DFT results

We ran r2SCAN+rVV10 on Ni2CoFeZr2Hf2 (space group Amm2) (2 + 2 superlattice) and found that its average volume per atom is 16 Å³/atom.

When HfFeIr2Co2AlGa (space group P-4m2) (1 + 1 superlattice) is calculated with MACE-MPA-0 (machine-learned potential), the average volume per atom is 14 Å³/atom.

We ran HSE06 on BaSr3In4As4 (space group I4mm) and found that its average volume per atom is 32 Å³/atom.

We ran PBEsol on ScInAl2Sb4 (space group P3m1) (2 + 2 superlattice) and found that its average volume per atom is 28 Å³/atom.

We ran PBEsol on Ga2Al2N2PAs (space group Amm2) (1 + 1 superlattice) and found that its average volume per atom is 16 Å³/atom.

When MnNi2Pd2Cu3 (space group P4mm) (1 + 1 superlattice) is calculated with LDA, the average volume per atom is 12 Å³/atom.

We ran SG4 on Sn3In3Ni4 (space group P2/c) (2 + 2 superlattice) and found that its average volume per atom is 18 Å³/atom.

We ran PET-OMAD-S (machine-learned potential) on NiAs-type CuSn and found that its average volume per atom is 18 Å³/atom. When it is measured, the volume is 19.33 Å³/atom (diffraction).

When LuYH2ClI3 (space group P3m1) (2 + 2 superlattice) is calculated with MACE-MPA-0+D3(BJ) (machine-learned potential), the average volume per atom is 24 Å³/atom.

When Ag2Y2SiGe (space group P-6m2) (1 + 1 superlattice) is calculated with r2SCAN+SOC, the average volume per atom is 21 Å³/atom.

When PtPdSi (space group P4/mmm) (2 + 2 superlattice) is calculated with PET-OMat-S (machine-learned potential), the average volume per atom is 16 Å³/atom.

When Ti2AgAu (space group Pmm2) (3 + 3 superlattice) is calculated with HSE06, the average volume per atom is 17 Å³/atom.

We ran PBEsol on TiSe2 (titanium(IV) selenide) (space group Fd-3m) and found that its average volume per atom is 21 Å³/atom. When TiSe2 (P-3m1) is measured, the volume is 21.80 Å³/atom (diffraction).

We ran SevenNet-l3i5 (machine-learned potential) on Al4Se3STe2 (space group Cm) and found that its average volume per atom is 29 Å³/atom.

When SnGeO4 (space group I-4m2) is calculated with r2SCAN, the average volume per atom is 12 Å³/atom.

We ran HSE06 on SnAlPd2 (space group P21/c) (2 + 2 superlattice) and found that its average volume per atom is 17 Å³/atom.

We ran MS-B86bl on PtMn2Ni2 (space group P4/m) (1 + 1 superlattice) and found that its average volume per atom is 13 Å³/atom.

When Cu6CrHf (space group P4/mmm) (1 + 1 superlattice) is calculated with PBEsol, the average volume per atom is 13 Å³/atom.

When Pd2V5Nb5 (space group Pmma) (2 + 2 superlattice) is calculated with r2SCAN, the average volume per atom is 16 Å³/atom.

We ran PBEsol on MoWAg2CuAl3 (space group P4mm) (1 + 1 superlattice) and found that its average volume per atom is 15 Å³/atom.

We ran r2SCAN on MgSnN2 (magnesium tin nitride) (space group Cm) and found that its average volume per atom is 14 Å³/atom.

When Zn2SeS (space group P-4m2) (3 + 3 superlattice) is calculated with PBEsol, the average volume per atom is 21 Å³/atom.

We ran PET-MAD-S 1.6 (machine-learned potential) on Zr2SiGe (space group Pmc21) (1 + 1 superlattice) and found that its average volume per atom is 18 Å³/atom.

When ScNiZn (space group Imma) is calculated with r2SCAN, the average volume per atom is 15 Å³/atom.